formula & symmetry & case & experiment & method & remark & result \\
\hline
indium gallium aluminum nitride (In$_3$Ga$_3$Al$_2$N$_8$) & Cm & - & - & DFT (PBE) & - & a 22.51 angstrom; unit cell dimension b 3.319 angstrom; unit-cell parameter c 5.766 angstrom \\
NbWMoSi6 & Imm2 & - & - & DFT (PBE) & - & a 3.237 angstrom; unit cell dimension b 7.990 angstrom; unit-cell parameter c 9.748 angstrom \\
yttrium aluminum oxide (YAlO$_3$) & R$\bar{3}$c & N-for-O substitution (NO), 16.7% N-doped & - & r2SCAN meta-GGA & - & a 5.299 angstrom; unit-cell parameter c 12.59 angstrom; average distance from the impurity site to the 2 nearest atoms 1.926 angstrom; change in cell volume per atom 1.875 % \\
β-MnO2 & P42/mnm & - & a = 4.38, c = 2.856 Å (rutile type (C4)), density 5.026 g/cm³ (rutile) & DFT (PBEsol) & not the ground state & a 4.400 angstrom; unit-cell parameter c 2.845 angstrom; mass density 5.242 g/cc; mean nearest-neighbor separation 1.871 angstrom; minimum interatomic distance 1.871 angstrom \\
TaNbS$_3$Se & P3m1 & - & - & PBE+D3(BJ) & - & a 3.333 angstrom; unit-cell parameter c 12.13 angstrom \\
strontium barium niobium oxide (SrBaNb$_2$O$_6$) & P4/mmm & F-for-O substitution (FO) (site 2 of 2), 16.7% F-doped & - & DFT-LDA & - & a 5.708 angstrom; unit-cell parameter c 4.077 angstrom; average distance from the impurity site to the 2 nearest atoms 2.039 angstrom; change in cell volume per atom 2.161 % \\
Sc$_2$SeTe$_2$ & P$\bar{6}$m2 & - & - & DFT (PBE) & - & a 4.353 angstrom; unit-cell parameter c 9.347 angstrom; mass density 4.591 g/cc; mean nearest-neighbor separation 2.799 angstrom; minimum interatomic distance 2.513 angstrom \\
lithium tantalum niobium oxide (Li$_2$TaNbO$_6$) & R3 & Mo-for-Ta substitution (MoTa), 1 out of 4 & - & DFT-LDA & - & a 5.076 angstrom; unit-cell parameter c 13.65 angstrom; average distance from the impurity site to the 6 nearest atoms 1.934 angstrom; change in cell volume per atom -0.329 % \\
hafnium sulfide (Hf$_2$S) & P6$_3$/mmc & - & a = 3.37, c = 11.79 Å (X-ray diffraction) & DFT (PBE) & - & a 3.383 angstrom; unit-cell parameter c 11.79 angstrom \\
Zr$_2$Se$_2$TeS & - & 2D slab & - & DFT (PBEsol) & - & a 3.743 angstrom; mean nearest-neighbor separation 2.638 angstrom; thickness between the outermost atoms 3.491 angstrom; mean bond length at the Te site for 3-fold coordination 2.903 angstrom; mean bond length at the S site for 3-fold coordination 2.539 angstrom \\
TiTaGe$_2$Si$_2$ & C2 & - & - & DFT (PBEsol) & - & a 4.868 angstrom; unit cell dimension b 8.417 angstrom; unit-cell parameter c 4.979 angstrom \\
In$_5$GaP$_5$Sb & P3m1 & Se-for-P substitution (SeP) (site 3 of 5), 5% Se-doped & - & DFT (PBE) & - & a 4.263 angstrom; unit-cell parameter c 20.89 angstrom; average distance from the impurity site to the 4 nearest atoms 2.767 angstrom; change in cell volume per atom 1.287 % \\